HSE06 gives CsFeSe2 (I-4m2) a calculated energy band gap of 1.53 eV.

HSE06 predicts that MgBe2Se3 (Cmc21) has a calculated energy band gap of 4.07 eV.

HSE06 gives Cs2BaF4 (Pbca) a calculated energy band gap of 7.18 eV.

HSE06 gives RbNaCu2O4 (P21/m) a calculated energy band gap of 2.67 eV.

r2SCAN gives Ti3CN (C2/m) a calculated energy band gap of 0.00 eV.

r2SCAN predicts that CaNpIr3In (P-3m1) has a calculated energy band gap of 0.00 eV.

r2SCAN gives YZr2SbO4 (P4/mmm) a calculated energy band gap of 0.00 eV.

PBE predicts that ZnMn2F6 (C2/m) has a calculated energy band gap of 1.51 eV.

HSEsol gives CdIn2Se4 (I-42m) a calculated energy band gap of 1.60 eV. In the lab, CdIn2Se4 (P-42m) shows a band gap of 1.55 eV (photocurrent spectral response in a photoelectrochemical cell).

PBE gives AlV(BO3)2 (R-3) a calculated energy band gap of 0.42 eV.

r2SCAN gives NiPdSi (P-62m) a calculated energy band gap of 0.00 eV.

HSE06 gives CaPb(CN2)2 (R-3m) a calculated energy band gap of 3.27 eV.

HSE06 gives Al2O2BrCl (Pmm2) a calculated energy band gap of 5.64 eV.

PBE predicts that Cs2Al2S3Br2 (R32) has a calculated energy band gap of 3.30 eV.

HSE06 predicts that Rb2PdF5 (P4/mmm) has a calculated energy band gap of 2.98 eV.

HSE06 gives B2 FeSi a calculated energy band gap of 0.00 eV. Experimentally, FeSi (P213) has a band gap of 0.06 eV (electrical transport).